Formula, Symmetry, System, Method, Remark, Mean atomic volume [A^3/atom], measured
monoclinic O2PbSn, "P21/m, monoclinic", 4/4 superlattice, rev-vdW-DF2, -, 19, -
rhombohedral BaFeO6RuSr, "R-3m, rhombohedral", 2/2 superlattice, PET-OMat-S (machine-learned potential), -, 13, -
A15 GeMo3, -, -, GGA-PBEsol, -, 15, -
monoclinic GaLaSeTe, "Pm, monoclinic", 2/2 superlattice, r2SCAN meta-GGA, -, 28, -
tetragonal AuCu2Fe2NiPt2, "P-4m2, tetragonal", 1/1 superlattice, SevenNet-l3i5 (machine-learned potential), -, 14, -
trigonal Pb2Sr, "P-3m1, trigonal", -, GGA-PBEsol, -, 34, -
Ta2NbMo3, R-3m, -, r2SCAN meta-GGA, -, 17, -
orthorhombic Co2CuPdPtSi, "Pmm2, orthorhombic", 1/1 superlattice, GGA-PBEsol, -, 14, -
orthorhombic BCRu, "Pmm2, orthorhombic", 1/1 superlattice, TM, -, 9, -
B2 Mo0.5W0.5, -, 1/1 superlattice, HSE06 hybrid DFT, -, 16, -
tetragonal Ca2GePd4Si2Sn, "P4mm, tetragonal", 1/1 superlattice, MACE-MPA-0 (machine-learned potential), -, 19, -
tetragonal GeNi2SiTi, "I4mm, tetragonal", 1/1 superlattice, GGA-PBEsol, -, 13, -
monoclinic Mg3SSeTe2Zn, "Pm, monoclinic", 2/2 superlattice, PET-MAD-S 1.6 (machine-learned potential), -, 28, -
CdSiAsP, I212121, 1 + 1 superlattice, HSE06 hybrid DFT, -, 23, -
CsCdBr3, P63/mmc, -, LDA+U, -, 31, "CsCdBr3 (P63mc): volume 34.87 Å³/atom (293 K, diffraction)"
monoclinic AgCu2NaS6Zr2, "C2/m, monoclinic", 2/2 superlattice, PET-OMAD-S (machine-learned potential), -, 18, -
hexagonal LuY, "P-6m2, hexagonal", 1/1 superlattice, GGA-PBEsol, -, 29, -
hexagonal O2Sc4TiZr, "P-6m2, hexagonal", 1/1 superlattice, SevenNet-l3i5 (machine-learned potential), doubtful: it relaxed to a cell whose proportions differ from the given one's by over 8%, 16, -
orthorhombic AlRuTi, "Pmma, orthorhombic", 2/2 superlattice, HSE06 hybrid DFT, -, 15, -
trigonal ordered Hf0.5Ti0.5S2, "P-3m1, trigonal", 2/2 superlattice, rev-vdW-DF2, -, 20, -
tetragonal Cu2HgSbSe4, "I-42m, tetragonal", -, GGA-PBEsol, -, 25, -
cubic Co4SnU, "F-43m, cubic", -, PET-OMat-S (machine-learned potential), -, 14, -
orthorhombic GaRbS2, "Ama2, orthorhombic", -, HSE06 hybrid DFT, -, 33, "GaRbS2 (C2/c): volume 26.01 Å³/atom (293 K, diffraction)"
trigonal CaMg2Se3, "P-3m1, trigonal", -, SCAN, -, 22, -